Computed values

Crystal, Symmetry, System, Method, Remark, Result, expt.
trigonal ordered In0.25Ga0.75Sb, #156, under biaxial strain of +3% in the (0001) plane, DFT-PBE, -, volume 33.4 Å³ per atom, -
tetragonal Ba2RuSnO6, #123, under biaxial strain of +1% in the (001) plane, DFT (LDA), -, density of states within about 0.2 eV of the Fermi level 0.478 states/eV per atom, -
tetragonal aluminum orthoarsenate (AlAsO4), #82, -, MACE-MPA-0 (machine-learned potential), -, volume 17.6 Å³ per atom, "AlAsO4 (P3121): volume 13.63 Å³/atom (293 K, diffraction)"
monoclinic ordered W0.5Mo0.5S2, #8, under biaxial strain of -1.2% in the (100) plane, PBE+D3(BJ), -, calculated smallest direct gap 1.226 eV, "unstrained W0.5Mo0.5S2 (alloy, 2H, P63/mmc): smallest direct gap 1.94 eV (80 K, reflectance spectroscopy)"
monoclinic CoNiSiS4, #8, -, DFT-PBEsol, -, density of states within about 0.2 eV of the Fermi level 0.472 states/eV per atom, -
trigonal AuScAsCl, #156, -, DFT (LDA), doubtful: it relaxed to a cell whose proportions differ from the given one's by over 8%, density of states within about 0.2 eV of the Fermi level 0.563 states/eV per atom; mean Fermi velocity 2.314 10⁵ m/s, -
orthorhombic Mg2TlAlCl8, #65, -, DFT-PBEsol, -, electron effective mass 0.65 electron masses, -
δ′-niobium(III) nitride, -, -, PET-MAD-S 1.6 (machine-learned potential), -, shear modulus (Hill average) 180.2 GPa; Young's modulus (Hill average) 431.9 GPa; elastic constant C11 480.4 GPa; elastic constant C12 168.6 GPa; elastic constant C13 64.69 GPa; elastic constant C33 589.6 GPa, "NbN (hexagonal epsilon-NbN, P63/mmc): shear modulus 200.5 GPa (ceramic, 300 K, ultrasonic interferometry); NbN (ε, hexagonal, P63/mmc): Young's modulus 480 GPa"
monoclinic TiTa2NbO8, #12, -, DFT-r2SCAN, -, density of states within about 0.4 eV of the Fermi level 0.526 states/eV per atom, -
low cristobalite (silicon(IV) oxide), -, -, PBE+D3(BJ), doubtful: it includes the strain energy of another functional's geometry, energy relative to the P6422 structure -7.72 meV/atom, -
orthorhombic ordered AlP0.5As0.5, #31, -, GW (G0W0@PBE), -, calculated band gap 2.42 eV, -
cubic titanium (Ti), #225, -, SCAN, -, elastic constant C44 47.03 GPa, -
hexagonal SiAs2O7, #176, -, MACE-MPA-0 (machine-learned potential), without LO-TO splitting, highest zone-center phonon 987 cm⁻¹, -
orthorhombic TiTaNbN3, #44, under biaxial strain of +3.6% in the (010) plane, DFT (LDA), -, volume 10.6 Å³ per atom, -
orthorhombic TaW6, #69, under biaxial strain of +2% in the (010) plane, GFN1-xTB (tight binding), -, "energy relative to the unstrained cell 23.25 meV/atom; mean in-plane stress, positive in tension 10.07 GPa", -
hexagonal Ni2BiBr, #187, 10 GPa, SevenNet-l3i5 (machine-learned potential), -, volume 17.0 Å³ per atom, -